DFT results

r²SCAN+U predicts that NiUO4 [Imma] has a formation energy of -2.52 eV per atom.

Measurements on BiSCl (Pnma) find a formation enthalpy of -208 kJ/mol, or -0.717 eV per atom (give or take 0.023, at 298 K, from decomposition pressures). vdW-DF3-opt2 predicts that demicheleite-(Cl) (BiSCl) has a formation energy of -0.78 eV per atom.

DFT (PBE) gives Y2Hf4O11 [P-1] a formation energy of -3.48 eV per atom.

r²SCAN+rVV10 predicts that CsAlTi2O6 [Immm] has a formation energy of -3.19 eV per atom.

DFT (r2SCAN) predicts that CoF4 [P2_1/c] has a formation energy of -1.81 eV per atom.

DFT (r2SCAN) predicts that Ba3Cu5O10 [P-1] has a formation energy of -1.54 eV per atom.

r²SCAN+U predicts that FrFeSn2O6 [P-1] has a formation energy of -1.83 eV per atom.

r²SCAN+rVV10 predicts that K3Au3Bi2 [I-43m] has a formation energy of -0.26 eV per atom.